Simulation summary

Ni2KTe2 [#139] by r2SCAN meta-GGA (remark: without LO-TO splitting) -> highest optical phonon frequency at Γ 214 1/cm
inverse perovskite InLa3N, ε_biax = +1.5% in the (001) plane by SCAN -> cell volume per atom 27.4 Å³/atom [measured: unstrained InLa3N (Pm-3m): volume = 26.96 Å³/atom (diffraction)]
Ni12CoFe3 [#123] by EAM (force field) (remark: without LO-TO splitting) -> highest optical phonon frequency at Γ 314 1/cm
cesium trichlorovanadate(II) (CsVCl3) [#194] by AM05+U+SOC (remark: doubtful) -> highest spin moment of any atom 2.693 Bohr magnetons [measured: ordered moment = 1.9 μB (CsNiCl3 type, single crystal, for V, extrapolated to 0 K)]
ZnSc2YN [#123] by PBEsol+U+D3(BJ) -> C33 245.6 GPa, C44 71.81 GPa, Poisson's ratio (Voigt–Reuss–Hill average) 0.220, polycrystalline longitudinal sound velocity 6.548 km s⁻¹, transverse wave speed c_T in a polycrystalline solid 3.922 km s⁻¹, Debye temperature derived from elastic moduli 498.7 K
Al2CuInO4 [#187], -2.25% strain along [11-20], no Poisson relaxation by r2SCAN meta-GGA (remark: without LO-TO splitting) -> highest optical phonon frequency at Γ 829 1/cm
CS2 [Pbcn], at 1.5 GPa by rVV10 -> effective mass of electrons 1.02 m₀
Sn2Ni2NbY [#160] by LAK -> calculated E_g^dir 1.024 eV
TaVMg2N4 [#10] by SevenNet-0 (machine-learned potential) -> formation energy from the elements -1.08 eV per atom
Pt3Al [Pm-3m], +1.6% biaxial strain in the (110) plane, other dimensions held by PBEsol+SOC -> DOS near E_F (about ±0.2 eV) 0.687 states/eV per atom, average Fermi velocity 3.433 10⁵ m/s
C30H36Br2N2O4 [#2], at a pressure of 0.5 GPa by HISS -> effective mass of electrons 3.27 m₀
In2Pb2S3Po2 [#164] by DFT-LDA -> DOS near E_F (about ±0.2 eV) 0.122 states/eV per atom
CuMgP [#129] by HSE06 hybrid DFT (remark: without LO-TO splitting) -> highest optical phonon frequency at Γ 343 1/cm
ZrMgNa2SeS3 [#12], C2/m ordering, 50% unlike pairs by r2SCAN meta-GGA -> cell volume per atom 20.8 Å³/atom
Co16MoFe [#12] by r2SCAN meta-GGA -> total magnetic moment per atom 1.69 Bohr magnetons per atom
RbCo2Se2 [I4/mmm], on the lattice of CsCo2Se2 by DFT (PBEsol) -> total magnetic moment per atom 0.39 Bohr magnetons per atom
NaAs3O4I2 [#38] by TASK -> effective mass of electrons 0.37 m₀
SnZnY [#194] by MACE-MPA-0 (machine-learned potential) -> formation energy from the elements -0.54 eV per atom
MgCa2GeN [#123] by HSE06 hybrid DFT -> formation energy from the elements -0.65 eV per atom
P2AsSe2 [#12] by rev-vdW-DF2 -> calculated E_gap 0.00 eV
AlAgHBr3 [#1] by SCAN+rVV10 -> calculated E_gap 4.25 eV
Al4Ga2N3As3 [#8], +2% strain along [010], no Poisson relaxation by r2SCAN meta-GGA -> ⟨d_NN⟩ 2.069 angstrom, min. As–1NN distance 2.316 angstrom, distance from arsenic to the furthest atom in its first coordination sphere 2.497 angstrom
ScYLa2O6 [#187], -3% strain along [0001], no Poisson relaxation by mTASK -> calculated E_gap 3.32 eV
AlB2-type PuB2 [P6/mmm], +2% uniaxial strain along [0001] by v2-sregTM (remark: not the ground state) -> total magnetic moment per atom 1.26 Bohr magnetons per atom